* Ni2CuAl (space group I-4m2): PET-OMat-S (machine-learned potential) incompressibility 164 GPa
* Hf3S4Te2 (space group C2/m), under biaxial strain of +1% in the (100) plane: mBEEF DOS near EF (about ±0.2 eV) 0.098 states/eV per atom
* Zr2VAl3 (space group R-3m), +2.4% uniaxial strain along [0001], other dimensions held: DFT (LDA) DOS near EF (about ±0.2 eV) 1.064 states/eV per atom, largest on-site spin moment 0.006 Bohr magnetons, spin polarization near the Fermi level -4.93 %
* YSi2TaO8 (space group I-4m2): hybrid DFT (HSE06) calculated direct band gap 5.227 eV, hole effective mass mh* harmonically averaged over directions 2.397 m₀
* NbPtAg4 (space group F-43m): hybrid DFT (HSE06) (remark: without LO-TO splitting) highest Γ-point phonon frequency 326 cm^-1
* LiZrCu4 (space group F-43m), +1.5% shear deformation between [110] and [001]: PET-MAD-S 1.6 (machine-learned potential) total energy per atom referenced to zero strain 0.589 meV atom⁻¹, σ_shear 0.944 GPa
* Ti3Ir2Ga3 (space group P-62m): optB88-vdW (remark: doubtful: it includes the strain energy of another functional's geometry) formation energy per atom -0.6 eV per atom
* ruthenium aluminide (space group R-3m): PET-OMAD-S (machine-learned potential) GH 98.94 GPa, VRH Young's modulus 255.6 GPa, c11 299.8 GPa, c12 157.2 GPa, c44 123.2 GPa, Poisson's ratio (Hill) 0.292; vs measured: RuAl (Pm-3m): shear modulus 106 GPa (polycrystal, experimental column of Table 8), Young's modulus 267 GPa, Poisson's ratio 0.28 (polycrystal, experimental column of Table 8)
* Sc2InGa2N5 (space group C2/m): DFT (PBEsol) incompressibility 201 GPa
* Ag3InCu2Sn2 (space group Amm2): DFT (LDA) DOS near EF (about ±0.2 eV) 0.230 states/eV per atom
* PtAl7 (space group Fm-3m): PBEsol+SOC (remark: doubtful) DOS near EF (about ±0.2 eV) 0.424 states/eV per atom
* Ag2ZnSiSe2S2 (space group C2): r²SCANh V/N 22 A^3/atom